- PtSn4 in Ccce: MS-B86bl E_form -0.3 eV per atom
- cubic cesium hexafluorostannate in Fm-3m: GW (G0W0 from HSE06) calculated energy gap 10.6 eV
- orthorhombic Mg2CdHg2Te5 in C222: r²SCAN+rVV10 V/N 34 Å^3/atom
- tetragonal Ni4BPb in P4/mmm: DFT-r2SCAN E_form 0.0 eV per atom
- wurtzite SiGe in P63mc: DFT-r2SCAN (remark: without LO-TO splitting) highest phonon wavenumber at q = 0 (without LO–TO splitting) 413 cm-1 [experiment: Si0.5Ge0.5 (diamond-type random alloy, Fd-3m): highest zone-centre phonon = 490 cm⁻¹ (film, 300 K, Raman scattering)]
- trigonal Ga3Al3P4N2 in P3m1, -1.2% biaxial strain in the (11-20) plane: PET-OMat-S+D3(BJ) (machine-learned potential) V/N 16 Å^3/atom
- orthorhombic zirconium tritelluride in Cmcm, at 4.5 GPa: r²SCAN+D3(BJ) V/N 27 Å^3/atom [experiment: ZrTe3 (P21/m) at ambient pressure: volume = 28.95 Å³/atom (293 K, diffraction)]
- monoclinic Ni3Co4Ag in Cm: DFT-PBEsol mean Ni-site bond distance (CN = 12) 2.522 angstrom
- A15 V3Sn: PET-OMat-S (machine-learned potential) E_form -0.1 eV per atom [experiment: formation enthalpy = -66.9 kJ/mol (cubic, 298 K)]
- rhombohedral Sn5SiN8 in R-3m: DFT-r2SCAN directional harmonic mean hole mass ⟨1/m_h*⟩⁻¹ 0.804 m_e
- monoclinic LiFeBr2I2 in C2, +0.75% biaxial strain in the (001) plane: DFT-HSE06 largest I–ligand distance in the first coordination shell 2.817 angstrom, relative change in the (001) interplanar spacing -0.479 %
- orthorhombic HgZnSe2 in Ima2: vdW-DF-cx (remark: doubtful: it includes the strain energy of another functional's geometry) E_form -0.4 eV per atom
- Pb2ZnSn3S6 in C2/m: DFT-PBEsol strong-absorption onset (α = 10 μm⁻¹) 1.143 eV, reflectance R at λ = 589 nm 48.45 %, index of refraction at 589 nm 4.724, optical constant k at λ = 589 nm 1.972, index of refraction at 193 nm 1.079, optical constant k at λ = 193 nm 1.860
- triclinic C6H4S4 in P-1, at 4.5 GPa: SCAN (remark: doubtful) average electron effective mass 1.86 m_e
- NaTlO in Pmmn: DFT-PBEsol speed of sound (shear waves, polycrystal) 1.381 km s⁻¹, Debye temperature Θ_D from the average sound velocity 170.5 K
- Ti9Hg3CN2 in P-3m1, on the lattice of Ti9Zn3CN2: optPBE-vdW density of states within about 0.4 eV of the Fermi energy 0.808 states/eV per atom